First-principles data

[r²SCAN] ZrTiSi (Pnma): volume = 17.7 Å^3/atom
[N12] MnAuLi (I4mm), spins parallel: volume = 14.8 Å^3/atom
[DFT-LDA] Ga2AlB2As5 (P1) (remark: doubtful: it includes the strain energy of another functional's geometry): ΔHf = -0.09 eV per atom
[DFT-LDA] MgAu2SiTe4 (I-42m) (remark: doubtful: it includes the strain energy of another functional's geometry): ΔHf = -0.17 eV per atom
[GGA-PBEsol] In7AlSb8 (Amm2): volume = 33.9 Å^3/atom
[DFT-LDA] TiMoCo6 (P-6m2), -3% biaxial strain in the (0001) plane: calculated electronic band gap = 0.00 eV
[GGA-PBEsol] BiNiO3 (R3m), on the lattice of BiFeO3: calculated electronic band gap = 0.00 eV [measured: unstrained BiNiO3 (triclinic distorted perovskite, P-1): band gap 1.1 eV (powder, soft X-ray emission and absorption)]
[EAM (force field)] CuNiPt6 (I4/mmm): volume = 13.9 Å^3/atom
[PET-OMat-S (machine-learned potential)] Pt4Al (I4/m): C44 = 56.40 GPa, Poisson's ratio (Voigt–Reuss–Hill average) = 0.412, longitudinal wave speed cL in a polycrystal = 3.949 km s⁻¹, transverse acoustic velocity vT in polycrystalline form = 1.531 km s⁻¹, elastic-constant Debye temperature TD = 208.0 K
[TASK] ZrPtS4 (P-1): conduction-band effective mass = 1.26 m_e
[GGA-PBEsol] ScAgSe2 (C2/m) (remark: without LO-TO splitting): highest optical phonon frequency at Γ = 258 1/cm
[HSE] BaSr2MgP2O (I4mm): volume = 25.5 Å^3/atom